Computed values

orthorhombic bismuth zinc oxyborate (Bi2ZnB2O7) [No. 32] by r2SCAN0 => polycrystalline shear modulus G 52.7 GPa, tensile modulus (isotropic) 136 GPa, ν_iso 0.286, C11 180 GPa, C12 64.6 GPa, C13 74.9 GPa
huanzalaite (magnesium wolframate) by PBE => polycrystalline shear modulus G 56.4 GPa, tensile modulus (isotropic) 148 GPa, ν_iso 0.313, C11 209 GPa, C12 86.7 GPa, C13 90.9 GPa
EuF2 [Fm-3m] by optB88-vdW => polycrystalline shear modulus G 30.3 GPa, tensile modulus (isotropic) 79.9 GPa, ν_iso 0.319, C11 117 GPa, C12 52.1 GPa, C13 52.1 GPa; vs measured: shear modulus 30.81 GPa (fluorite, 300 K, Hill average, ultrasonic pulse), Poisson's ratio 0.294 (fluorite, 300 K, Hill average, ultrasonic pulse), C11 121.6 GPa (fluorite, single crystal, 77 K, ultrasonic), C12 50.1 GPa (fluorite, single crystal, 77 K, ultrasonic)
ferroelectric LiNbO3 [R3c] by vdW-DF3-opt2 => polycrystalline shear modulus G 67.6 GPa, tensile modulus (isotropic) 170 GPa, ν_iso 0.257, C11 204 GPa, C12 63.2 GPa, C13 70.6 GPa; vs measured: shear modulus 68 GPa, Young's modulus 170 GPa, Poisson's ratio 0.25, C11 203 GPa (single crystal, constant field), C12 55 GPa (single crystal, 298 K), C13 75 GPa (trigonal, single crystal, 293 K, ultrasonic)
chalcopyrite silver selenogallate by HSEsol => polycrystalline shear modulus G 20.2 GPa, tensile modulus (isotropic) 54.8 GPa, ν_iso 0.354, C11 83.1 GPa, C12 53.9 GPa, C13 53.7 GPa; vs measured: C11 80.1 GPa (inelastic neutron scattering), C12 51.6 GPa (inelastic neutron scattering), C13 52.6 GPa (inelastic neutron scattering)
antiferroelectric potassium cyanide by HSE06 => polycrystalline shear modulus G 5.82 GPa, tensile modulus (isotropic) 15.6 GPa, ν_iso 0.338
hydroxyl topaz (Al2SiO4(OH)2) [No. 62] by MS2 => polycrystalline shear modulus G 110 GPa, tensile modulus (isotropic) 270 GPa, ν_iso 0.223, C11 350 GPa, C12 85.3 GPa, C13 121 GPa
cobalt triantimonide skutterudite by r2SCAN0 => polycrystalline shear modulus G 73.8 GPa, tensile modulus (isotropic) 176 GPa, ν_iso 0.192, C11 215 GPa, C12 35.2 GPa, C13 35.2 GPa; vs measured: shear modulus 61 GPa (skutterudite, 298 K, 99% dense), Young's modulus 148 GPa (ultrasound and nanoindentation), Poisson's ratio 0.23 (skutterudite, 298 K, 99% dense)
scheelite-type BaMoO4 [I41/a] by vdW-DF-cx => polycrystalline shear modulus G 25.4 GPa, tensile modulus (isotropic) 67.2 GPa, ν_iso 0.321, C11 96.7 GPa, C12 56.6 GPa, C13 44.2 GPa
chalcopyrite cadmium germanium diarsenide by r2SCANh => polycrystalline shear modulus G 32.8 GPa, tensile modulus (isotropic) 84.2 GPa, ν_iso 0.281, C11 97.1 GPa, C12 48.0 GPa, C13 50.7 GPa; vs measured: shear modulus 28 GPa, Young's modulus 74 GPa, Poisson's ratio 0.32, C11 94.5 GPa (tetragonal, single crystal, 298 K), C12 59.6 GPa (tetragonal, single crystal, 298 K), C13 59.7 GPa (tetragonal, single crystal, 298 K)
h-holmium manganite by vdW-DF3-opt2 => polycrystalline shear modulus G 74.1 GPa, tensile modulus (isotropic) 193 GPa, ν_iso 0.306, C11 225 GPa, C12 111 GPa, C13 131 GPa
AlTi4N3 MAX phase by r2SCAN0 => polycrystalline shear modulus G 169 GPa, tensile modulus (isotropic) 409 GPa, ν_iso 0.208, C11 463 GPa, C12 134 GPa, C13 122 GPa; vs measured: shear modulus 127 GPa (polycrystal, 295 K, ultrasonic pulse-echo), Young's modulus 310 GPa (polycrystal, under 1 vol% TiN), Poisson's ratio 0.22
B1 potassium iodide by r2SCAN0 => polycrystalline shear modulus G 6.62 GPa, tensile modulus (isotropic) 16.8 GPa, ν_iso 0.271, C11 29.9 GPa, C12 3.4 GPa, C13 3.4 GPa; vs measured: shear modulus 6.2 GPa (cubic), Young's modulus 14 GPa, Poisson's ratio 0.29 (isotropic average of measured elastic constants), C11 27 GPa (NaCl type, single crystal), C12 4.5 GPa (ultrasonic pulse technique)
alpha-NiS [P63/mmc] by HSEsol => polycrystalline shear modulus G 58.0 GPa, tensile modulus (isotropic) 150 GPa, ν_iso 0.291, C11 205 GPa, C12 83.8 GPa, C13 76.6 GPa
wolframite-type zinc tungsten oxide by SCAN => polycrystalline shear modulus G 53.9 GPa, tensile modulus (isotropic) 146 GPa, ν_iso 0.353, C11 249 GPa, C12 119 GPa, C13 128 GPa
Ta [Im-3m] by r2SCAN+D4 => polycrystalline shear modulus G 67.2 GPa, tensile modulus (isotropic) 182 GPa, ν_iso 0.353, C11 278 GPa, C12 169 GPa, C13 169 GPa; vs measured: shear modulus 68.6 GPa (bcc), Young's modulus 186 GPa (bulk), Poisson's ratio 0.35 (body-centered cubic), C11 260.2 GPa (bcc, 298 K), C12 161 GPa (bcc)
NaCl-type yttrium monoantimonide by MS2 => polycrystalline shear modulus G 37.0 GPa, tensile modulus (isotropic) 92.5 GPa, ν_iso 0.250, C11 156 GPa, C12 14.6 GPa, C13 14.6 GPa
titanium carbosilicide MAX phase by LDA => polycrystalline shear modulus G 155 GPa, tensile modulus (isotropic) 373 GPa, ν_iso 0.201, C11 404 GPa, C12 101 GPa, C13 118 GPa; vs measured: shear modulus 139 GPa, Young's modulus 339 GPa (polycrystal), Poisson's ratio 0.2 (polycrystal)
zinc-blende ZnS [No. 216] by rVV10 => polycrystalline shear modulus G 32.1 GPa, tensile modulus (isotropic) 83.5 GPa, ν_iso 0.302, C11 96.3 GPa, C12 57.5 GPa, C13 57.5 GPa; vs measured: shear modulus 31.2 GPa (β), Young's modulus 87.6 GPa, Poisson's ratio 0.29 (sphalerite, CVD material), C11 107.9 GPa (cubic, single crystal, 298 K), C12 65.34 GPa (β, single crystal)
NaCl-type hafnium(IV) carbide by r2SCAN+D3 => polycrystalline shear modulus G 199 GPa, tensile modulus (isotropic) 472 GPa, ν_iso 0.185, C11 535 GPa, C12 108 GPa, C13 108 GPa; vs measured: shear modulus 186 GPa (average shear modulus), Young's modulus 424.4 GPa (298 K, density 11.94 g/cm3), Poisson's ratio 0.18 (298 K), C11 500 GPa, C12 114 GPa (B1 NaCl, 298 K)
tetragonal CsPb2Br5 [No. 140] by vdW-DF2 => polycrystalline shear modulus G 7.86 GPa, tensile modulus (isotropic) 20.1 GPa, ν_iso 0.278, C11 28.0 GPa, C12 19.6 GPa, C13 8.1 GPa
magnesite (magnesium carbonate) [No. 167] by LDA => polycrystalline shear modulus G 73.0 GPa, tensile modulus (isotropic) 183 GPa, ν_iso 0.257, C11 280 GPa, C12 83.9 GPa, C13 69.8 GPa; vs measured: shear modulus 68 GPa (magnesite), Young's modulus 169.7 GPa (magnesite), Poisson's ratio 0.25, C11 259 GPa (magnesite, 298 K), C12 75.6 GPa (magnesite, 298 K), C13 58.8 GPa (magnesite, 298 K)
mullite-type PbAlO(BO3) by MS2 => polycrystalline shear modulus G 51.5 GPa, tensile modulus (isotropic) 129 GPa, ν_iso 0.248, C11 85.2 GPa, C12 37.1 GPa, C13 84.5 GPa
barringerite (diiron phosphide) by vdW-DF2 => polycrystalline shear modulus G 72.4 GPa, tensile modulus (isotropic) 190 GPa, ν_iso 0.313, C11 272 GPa, C12 125 GPa, C13 121 GPa